First-principles data

AgHg2LuSe2S2 (space group Cm) | PET-MAD-S 1.6 (machine-learned potential) | shear modulus (VRH average) 9.10 GPa | VRH Young's modulus 25.20 GPa | Poisson's ratio from the Hill-averaged bulk and shear moduli 0.385 | polycrystalline P-wave velocity 2.654 km s⁻¹ | polycrystalline transverse sound velocity 1.148 km s⁻¹ | elastic-constant Debye temperature TD 128.3 K
Cd4PbSe5 (space group I-4) | PET-OMAD-S (machine-learned potential) | stiffness matrix element C11 54.16 GPa | stiffness matrix element C12 43.49 GPa | stiffness matrix element C13 43.86 GPa | stiffness matrix element C33 56.11 GPa | stiffness matrix element C44 0.23 GPa
CsRbOsO2F4 (space group Cm), +3% biaxial strain in the (001) plane, other dimensions held | SOGGA11 | calculated smallest valence-to-conduction band gap at the same k-point 1.453 eV
AlBiF6 (space group R-3), pressurized to 12 GPa | HSE06+BSE | binding energy Eb of the lowest-energy direct exciton 1.067 eV | energy of the lowest optically active exciton 5.858 eV | refractive index at 589 nm including excitonic effects 1.755
HfPV (space group P-62m) | MACE-MPA-0 (machine-learned potential) | formation energy from the elements -1.02 eV/atom
ordered AlI0.5Cl0.5Br2 (space group P1) | r2SCAN+D3(BJ) | density ρ 3.940 g cm⁻³ | nearest-neighbor distance averaged over all atoms 2.467 Å | lattice parameter a 6.271 Å | b 6.400 Å | c 6.729 Å | avg. NN distance at the Al site (6 neighbors) 2.514 Å
Hf3IrZr2 (space group R-3m) | mBEEF | DOS within ~0.2 eV of EF 0.947 states/eV per atom
ClO3ScSe (space group P21/m) | r2SCAN | CBM effective mass 1.63 m_0
In4AlP5 (space group Imm2) | HSE06 | calculated energy band gap 1.79 eV; vs experiment: Al0.2In0.8P (P63mc): band gap = 1.8 eV (nanostructure, 300 K, broad cathodoluminescence peak assigned to the shell)
Ge2Mo3V3 (space group R32) | PBEsol (remark: without LO-TO splitting) | maximum zone-center phonon frequency (no LO-TO splitting) 316 cm^-1
Ca3ZnN2O (space group P4/mmm) | LAK | hole effective mass (harmonic mean over directions) 0.746 m_0
GeMg6O8 (space group Fm-3m) | PBEsol+D3(BJ) | calculated energy band gap 4.37 eV